Computed values

* cubic Laves phase MgCu2: vdW-DF3-opt2 effective isotropic shear modulus μ 37.7 GPa, aggregate Young's modulus 100 GPa, polycrystalline Poisson's ratio ν 0.325, C11 133 GPa, C12 76.2 GPa, C13 76.2 GPa; vs lab value: shear modulus 36 GPa (Voigt average from measured stiffnesses), C11 125 GPa, C12 71.7 GPa
* alpha-germanium telluride: RPBE effective isotropic shear modulus μ 17.4 GPa, aggregate Young's modulus 41.9 GPa, polycrystalline Poisson's ratio ν 0.202, C11 73.6 GPa, C12 16.3 GPa, C13 12.7 GPa; vs lab value: shear modulus 20 GPa (resonant ultrasound spectroscopy at room temperature), Young's modulus 58.5 GPa (rhombohedral, ceramic, 300 K, derived from ultrasonic sound velocities), Poisson's ratio 0.27 (resonant ultrasound spectroscopy at room temperature)